{"compound": "ordered HgGeSe₀.₅S₀.₅", "space_group": "Pmm2, orthorhombic", "system": "(1,1) superlattice", "method": "DFT-PBEsol", "mean nearest-neighbour (NN) spacing [Å]": 2.678, "length of lattice vector a [Å]": 3.605, "lattice parameter b [Å]": 5.415, "mean interatomic distance between sulfur and its 4 nearest neighbouring atoms [Å]": 2.580}
{"compound": "ordered Cr₂As₀.₅P₀.₅", "space_group": "P4/nmm, tetragonal", "system": "(2,2) superlattice", "method": "PBEsol+SOC", "remark": "not the ground state", "net magnetization [μB per atom]": 1.25}
{"compound": "ordered Cs₀.₅K₀.₅AuCl₄", "space_group": "C2, monoclinic", "system": "(1,1) superlattice", "method": "hybrid DFT (HSE06)", "mean interatomic distance between potassium and its 10 nearest neighbouring atoms [Å]": 3.541, "mean interatomic distance between cesium and its 10 nearest neighbouring atoms [Å]": 3.677}
{"compound": "stannic sulfide", "space_group": "I-42d, tetragonal", "method": "DFT-PBEsol", "formation enthalpy [eV atom⁻¹]": -0.32, "experiment": "SnS2 (P-3m1): formation enthalpy -153.6 kJ/mol (298 K)"}
{"compound": "Mn₂WCrO₈", "space_group": "Amm2, orthorhombic", "system": "(1,1) superlattice", "method": "hybrid DFT (HSE06)", "net magnetization [μB per atom]": 0.83}
{"compound": "ordered W₀.₅Mo₀.₅Rh", "space_group": "P4/mmm, tetragonal", "method": "WC", "DOS within ~0.4 eV of EF [states/eV per atom]": 0.619}
{"compound": "3R-copper aluminum dioxide", "method": "DFT-PBEsol", "remark": "doubtful", "harmonic mean of the directional hole effective masses [m_e]": 2.109, "experiment": "hole mass 0.6 m_e (delafossite 3R, single crystal, in the basal plane, 300 K, ARPES)"}
{"compound": "PtNbTa", "space_group": "Fmmm, orthorhombic", "method": "HISS+SOC", "calculated bandgap [eV]": 0.00}
{"compound": "Ni₂CoFe", "space_group": "P4/mmm, tetragonal", "method": "DFT (LDA)", "calculated bandgap [eV]": 0.00}
{"compound": "FeCu₃S₄", "space_group": "P-43m, cubic", "method": "DFT (r2SCAN)", "transverse acoustic velocity vT in polycrystalline form [km s⁻¹]": 2.372, "θD from elastic constants [K]": 295.2}
{"compound": "PtCu3", "space_group": "R-3m", "method": "WC", "remark": "doubtful: it includes the strain energy of another functional's geometry", "formation enthalpy [eV atom⁻¹]": -0.05, "experiment": "PtCu3 (Pm-3m): formation enthalpy -43.19 kJ/mol, or -0.1119 eV/atom (powder, direct synthesis calorimetry)"}
{"compound": "Ni₂Fe", "space_group": "P-3m1, trigonal", "method": "PBEsol+DMFT", "calculated bandgap [eV]": 0.00}
{"compound": "LaAgO3", "space_group": "Ama2", "method": "DFT (r2SCAN)", "volume per atom [Å3/atom]": 15.0}
{"compound": "C49 titanium disilicide", "space_group": "Cmcm, orthorhombic", "method": "LAK", "DOS within ~0.4 eV of EF [states/eV per atom]": 0.258}
{"compound": "BiGa₂As", "space_group": "P-4m2, tetragonal", "method": "DFT-PBEsol", "formation enthalpy [eV atom⁻¹]": -0.07}
{"compound": "CdPbAsP", "space_group": "I212121", "system": "1 + 1 superlattice", "method": "PET-MAD-S 1.6 (machine-learned potential)", "formation enthalpy [eV atom⁻¹]": -0.02}
{"compound": "antifluorite magnesium methanide", "method": "DFT-PBEsol", "median of the energy distribution of optical transitions [eV]": 4.176}
{"compound": "indium(II) selenide", "space_group": "Pnnm, orthorhombic", "method": "DFT (r2SCAN)", "electron effective mass m* [m_e]": 0.26, "experiment": "InSe (phase not stated): electron mass 0.143 m_e"}
{"compound": "ScBaN₃", "space_group": "Pm-3m, cubic", "method": "r2SCAN+SOC", "formation enthalpy [eV atom⁻¹]": -0.04}
{"compound": "AlAuPt", "space_group": "Cmmm, orthorhombic", "system": "(1,1) superlattice", "method": "DFT (r2SCAN)", "bulk modulus B0 [GPa]": 162}
{"compound": "ordered K₀.₅Na₀.₅InAs", "space_group": "Cm, monoclinic", "system": "(1,1) superlattice", "method": "DFT (r2SCAN)", "formation enthalpy [eV atom⁻¹]": -0.52}
{"compound": "LaYTa2O8", "space_group": "P2", "system": "1 + 1 superlattice", "method": "SCAN", "remark": "doubtful: it includes the strain energy of another functional's geometry", "formation enthalpy [eV atom⁻¹]": -3.58}
{"compound": "ordered Mg₀.₅Cd₀.₅Te₀.₅Se₀.₅", "space_group": "P4mm, tetragonal", "system": "(4,4) superlattice", "method": "hybrid DFT (HSE06)", "DOS within ~0.4 eV of EF [states/eV per atom]": 0.077}
{"compound": "PtIrW₂", "space_group": "Pmm2, orthorhombic", "system": "(3,3) superlattice", "method": "DFT-PBEsol", "DOS within ~0.4 eV of EF [states/eV per atom]": 0.530}